Computed values

Within DFT-HSE06, tetragonal LiCo₂GaS₄ (lithium cobalt gallium sulfide) [I-42m, tetragonal] is found to have a calculated minimum vertical band gap of 3.559 eV and a maximum local spin moment of 2.560 μ_B. Within B1WC, orthorhombic BaAg₂SnS₄ (barium silver tin sulfide) [I222, orthorhombic] (under uniaxial strain of -2.4% in the [010] direction) is found to have a calculated minimum vertical band gap of 2.163 eV. In experiments on unstrained TiO2 (anatase, I41/amd), the smallest direct gap is 3.98 eV (experiment quoted from earlier work). Within DD-RSH-CAM, anatase (titania) (under uniaxial strain of +1.6% in the [001] direction) is found to have a calculated minimum vertical band gap of 5.080 eV. Within r2SCAN+rVV10+SOC, tetragonal BeCdSn₂As₄ (beryllium cadmium tin arsenide) [I-4, tetragonal] is found to have a calculated minimum vertical band gap of 0.390 eV. orthorhombic BeZn₂S₃ (beryllium zinc sulfide) [Imm2, orthorhombic] (under 9 GPa pressure) was studied in DD-PBE0, where its calculated minimum vertical band gap equals 4.444 eV. HfZrO4 [P2/c] was studied in TPSS, where its calculated minimum vertical band gap equals 4.343 eV. Within DFT-HSE06, tetragonal Cs₂BiOF₅ [I4mm, tetragonal] (same cell size and shape as Cs₂SbOF₅) is found to have a calculated minimum vertical band gap of 3.628 eV. BeCu2BrCl3 [Cm] (-1.6% biaxial strain in the (010) plane) was studied in RS-DDH, where its calculated minimum vertical band gap equals 4.880 eV. ZnSc2SnN4 [I-4] was studied in mBJ, where its calculated minimum vertical band gap equals 3.642 eV. As measured, unstrained GaN (P63mc) has a band gap of 3.4 eV (bulk). Within DFT-HSE06, B1 gallium(III) nitride ((111) biaxial strain, ε_∥ = -3%, ε_⊥ = 0) is found to have a calculated minimum vertical band gap of 4.942 eV, an elastic strain energy of 37.22 meV per atom and a mean biaxial stress (tension positive) of -22.83 GPa. sinoite (disilicon dinitride oxide) (ε = -1.5% along [001], all other strain components zero) was studied in AK13, where its calculated minimum vertical band gap equals 7.122 eV. LaLuY2O6 [Pm] (+1% uniaxial strain along [100]) was studied in DFT-HSE06, where its calculated minimum vertical band gap equals 5.518 eV.